tetragonal Sr₂TiRuO₆ (I4/m, no. 87) (+1% equibiaxial strain in (100), other strain components zero) was studied in PBE, where its average nearest-neighbour interatomic distance equals 2.135 Å, its shortest Sr–neighbor distance in the first coordination shell equals 2.766 Å and its distance from Sr to its farthest first-shell neighbor equals 2.850 Å. tetragonal K₂MgH₄ (I4/mmm, no. 139) (biaxial ε_∥ = +2.4%, (001) plane) was studied in PBE+D3(BJ), where its E(ε) − E(0) equals 3.019 meV per atom and its average in-plane normal stress (+ tensile, − compressive) equals 1.252 GPa. Ni (fcc (A1) input geometry) was studied in ADP (force field), where its compression modulus equals 181 GPa. Measurements on it find a bulk modulus of 177.3 GPa (fcc). Within PBEsol, an ultrathin sheet of BiSbS₃ (remark: without LO-TO splitting) is found to have a maximum zone-center phonon frequency (no LO-TO splitting) of 276 cm^-1. Within PBE, Ti8CN7 (Cmmm) is found to have an atomic volume of 9.7 Å3/atom. An ultrathin sheet of MnBr₂ (biaxial strain ε_∥ = +0.5%) was studied in PBE, where its softest optical mode frequency at q = 0 (negative if unstable) equals 77.52 cm^-1. hexagonal HfN (P6₃mc, no. 186) (P = 5 GPa) was studied in PBEsol, where its density of states N(E) averaged over approximately E_F ± 0.2 eV equals 0.673 states/eV per atom and its enthalpy difference with respect to the P63/mmc structure equals 599.5 meV per atom. Within PBEsol, an ultrathin sheet of TiGePTe₂ is found to have a density of states N(E) averaged over approximately E_F ± 0.2 eV of 0.455 states/eV per atom. orthorhombic AuSe₂NbO₇ (Cmcm, no. 63) was studied in HSE06, where its calculated band gap equals 1.87 eV. tetragonal BaSrTi₂O₆ (P4/mmm, no. 123) was studied in PBEsol (remark: doubtful), where its hole effective mass m_h* harmonically averaged over directions equals 1.135 m0. tetragonal Pb₂HfTiO₆ (I4/m, no. 87) was studied in PBEsol (remark: doubtful), where its electron effective mass equals 0.84 m0. Within PBE, tetragonal ZrSiSe (P4/nmm, no. 129) is found to have an atomic volume of 18.7 Å3/atom. As measured, it has a volume of 18.30 Å³/atom (diffraction).